Simulation summary

monoclinic Cu₂Ti₃O₈ (C2/m, #12) by SevenNet-l3i5 (machine-learned potential) => bulk modulus K 114 GPa
hexagonal NaNbS₂ (P6̄m2, #187), (0001) biaxial strain, ε = -2% by PET-OMat-S (machine-learned potential) => volume per atom 17.7 Å³/atom; vs experimental value: unstrained NaNbS2 (P63/mmc): volume = 17.81 Å³/atom (diffraction)
monoclinic Cu2SiS3 (Cc), +3% biaxial strain in the (001) plane by HSE12 => calculated bandgap 2.86 eV; vs experimental value: unstrained Cu2SiS3 (Cc): band gap = 2.56 eV (powder)
BeCd3Te4 (I-42m), +3.38% shear strain between [100] and [001] by DFT-r2SCAN => strain energy 2.787 meV per atom, shear stress component 0.835 GPa
CdHg2ZnS4 (P3m1) by AM05 => volume per atom 24.2 Å³/atom
trigonal W₂VSe₄Te₂ (P3m1, #156) by r2SCAN+D3(BJ) => magnetic moment 0.11 μB per atom
orthorhombic GdCoAl₂ (Cmmm, #65) by optPBE-vdW => near-Fermi-level density of states (DOS, window half-width ≈ 0.2 eV) 0.736 states/eV per atom, electron spin polarization in an energy window around E_F 0.36 %, maximum local spin moment 6.796 μB
T′-La2CuO4 (I4/mmm) by DFT-PBEsol => volume per atom 14.0 Å³/atom; vs experimental value: La2CuO4 (Cmce): volume = 13.58 Å³/atom (diffraction)
monoclinic Ga₃B₅N₆Sb₂ (Pm, #6), at a pressure of 2.5 GPa by PET-MAD-S 1.6 (machine-learned potential) (remark: doubtful: it relaxed to a cell whose proportions differ from the given one's by over 8%) => volume per atom 12.7 Å³/atom
hexagonal AuBi (P6₃/mmc, #194) by PET-OMat-S (machine-learned potential) => G_Hill 5.83 GPa, VRH-averaged elastic modulus E 17.02 GPa, c11 75.51 GPa, c12 74.55 GPa, c13 60.79 GPa, c33 111.0 GPa
GaAlAsSb (Pmc21) by WC => calculated bandgap 0.16 eV
trigonal Au₂In₂Sb (P3m1, #156), at a pressure of 2 GPa by DFT-HSE06 => calculated bandgap 0.00 eV